First-principles data

When Cr (Im-3m) is measured, the volume is 11.99 Å³/atom (diffraction).
Q: What does AM05 give for bcc chromium?
A: The volume per atom is 11.1 Å^3/atom.

When PbCu2O2 (C2/c) is measured, the volume is 15.08 Å³/atom (diffraction).
Q: What does vdW-DF-cx give for PbCu2O2 [C2/c]?
A: The volume per atom is 14.7 Å^3/atom.

In the lab, Be2C (Fm-3m) shows a volume of 6.77 Å³/atom (diffraction).
Task: estimate the MS2 result for Be2C (beryllium carbide) [Fm-3m].
Answer: volume per atom 6.7 Å^3/atom

Measurements on ZnS (F-43m) find a volume of 19.09 Å³/atom (diffraction).
Task: estimate the r2SCAN+rVV10 result for cubic zinc sulfide.
Answer: volume per atom 19.3 Å^3/atom

Q: What does vdW-DF-cx give for SrGa2S4 (strontium thiogallate) [Fddd]?
A: The volume per atom is 23.0 Å^3/atom.

As measured, Sr2YbNbO6 (P21/c) has a volume of 13.83 Å³/atom (295 K, diffraction).
Q: What does r2SCAN give for double perovskite Sr2YbNbO6?
A: The volume per atom is 13.8 Å^3/atom.

Measurements on NaBePO4 (P21/c) find a volume of 10.65 Å³/atom (diffraction).
Q: What does revPBE+D3 give for beryllonite (sodium beryllium phosphate)?
A: The volume per atom is 10.7 Å^3/atom.

In experiments on Co2Si (Pnma), the volume is 10.89 Å³/atom (diffraction).
Task: estimate the PBEsol result for α-dicobalt silicide.
Answer: volume per atom 10.3 Å^3/atom

Measurements on CaTe2O5 (P21/c) find a volume of 16.87 Å³/atom (293 K, diffraction).
Task: estimate the r2SCAN0 result for CaTe2O5 [P21/c].
Answer: volume per atom 16.9 Å^3/atom

Task: estimate the RPBE result for rock-salt calcium selenide.
Answer: volume per atom 27.6 Å^3/atom

Experimentally, Na2Te (Fm-3m) has a volume of 32.42 Å³/atom (diffraction).
Task: estimate the BEEF-vdW result for Na2Te (sodium telluride) [Fm-3m].
Answer: volume per atom 33.1 Å^3/atom

In the lab, Ba2TiGe2O8 (Cmm2) shows a volume of 15.61 Å³/atom (diffraction).
Task: estimate the B3LYP result for Ba2TiGe2O8 (barium titanium germanate) [Cmm2].
Answer: volume per atom 16.4 Å^3/atom